Simulation summary

r2SCAN+D4 gives Al3CN3Si [Pmn21] a magnetic moment per atom of 0.00 Bohr magnetons per atom. PBEsol, for the best-conducting or the mean polarisation predicts that Pt2ScZr [P-3m1] (wavelength: 633, thickness: 10) (remark: above a zero of ε1 at 2.63 eV that is too damped to count) has a ħω_p of the lowest plasmon (most conductive polarisation or polarisation average) of 12.52 eV. r²SCAN gives BBaNdO4 [Pm] a formation energy per atom of -3.23 eV per atom. strained cells' stresses (r2SCAN+rVV10) predicts that tetragonal TlS [I4/mcm] has a longitudinal elastic modulus (AMSET input) of 54 GPa. r2SCAN+rVV10 gives TlBaSe2 [I-42m] (remark: without LO-TO splitting) an ω_max(Γ) of 160 cm^-1. r²SCAN predicts that PbPd3S2Tl [R-3m] has a mean atomic volume of 20.6 A^3/atom. an independent-particle absorption spectrum (r2SCAN+rVV10, shifted to HSE06's gap) gives AgCl6Cs2Sb double perovskite [Fm-3m] (gap: HSE06, wavelength: 589, thickness: 500) a calculated absorption onset relative to the band gap of 1.11 eV, a spread in the absorption edge across light polarizations of 0.00 eV, a linear absorption coefficient at a wavelength of 589 nm of 0.00 per μm, a photovoltaic efficiency limit for an absorber thickness of 500 nm of 1.5 %, an index of refraction n for 589 nm light of 2.22 and a double refraction for 589 nm light of 0.000. r²SCAN gives zircon-type CaCrO4 (temperature: 300) a largest eigenvalue of κ_lat (r2SCAN, phonon BTE, T = 300 K) of 6.05 W/m·K, a lowest directional κL at 300 K (r2SCAN) of 4.56 W/m·K, a maximum-to-minimum directional phonon thermal conductivity ratio at 300 K from the r²SCAN functional of 1.3, a κL (avg., isotopically pure, 300 K, r2SCAN-BTE) of 5.08 W/m·K, a mean fractional phonon linewidth ⟨Γ/ω⟩ at T = 300 K from r²SCAN of 2.8 % and a coherence fraction κC/(κP + κC) at 300 K from r2SCAN BTE calculations of 8 %. r2SCAN+rVV10 gives NaS2Th [R-3m] a mean atomic volume of 23.5 A^3/atom. r²SCAN predicts that Na2Tl [P-3m1] has a mean atomic volume of 31.3 A^3/atom. In the lab, Na2Tl (C2221) shows a volume of 30.14 Å³/atom (diffraction). r²SCAN gives alpha-NaO3V [C2/c] a formation energy per atom of -2.50 eV per atom. Measurements on NaO3V (C2/c) find a formation enthalpy of -1147 kJ/mol, or -2.378 eV/atom (monoclinic, 298 K). HSE predicts that AgRhS2 [R3m] has a calculated bandgap of 1.60 eV. vdW-DF3-opt2 predicts that Ti3O5F2 [I-4m2] has a formation energy per atom of -3.30 eV per atom. r²SCAN gives reedmergnerite (BNaO8Si3) (remark: without LO-TO splitting) an ω_max(Γ) of 1176 cm^-1. r2SCAN+rVV10 gives KMn2SbSe [I4mm] an electron density-of-states effective mass of 2.05 m_0, an electron effective mass in the lightest direction of 1.26 m_0, a heaviest principal electron mass of 1.46 m_0, a CB to CB+1 separation ΔE at the CBM k-point of 0.26 eV, a hole density-of-states effective mass of 1.51 m_0 and a smallest principal effective mass of holes of 0.27 m_0. r2SCAN+rVV10 gives AsSTh [P4/nmm] a calculated density of 8.41 g/cm^3, a decomposition energy ΔEd (compound minus competing phases) of 19 meV per atom, a cohesive energy (E_coh) of 5.95 eV per atom and a DOS at the Fermi level of 0.33 per eV per atom.